Computed values

monoclinic KO3Cl in P21/m | PBEsol+D3(BJ) | computed band gap 5.40 eV [experiment: band gap 8.0 eV (reflection and photoemission yield spectra)]
Hg2ZnTe3 in Imm2 | PET-OMAD-S+D3(BJ) (machine-learned potential) | arithmetic mean of the Voigt and Reuss shear moduli 13.39 GPa | Young's modulus E in the Hill approximation 36.78 GPa | Hill-averaged Poisson ratio 0.373 | longitudinal acoustic velocity (polycrystalline average) 2.954 km s⁻¹ | transverse wave speed cT in a polycrystalline solid 1.329 km s⁻¹ | Debye temperature from elastic wave velocities 142.1 K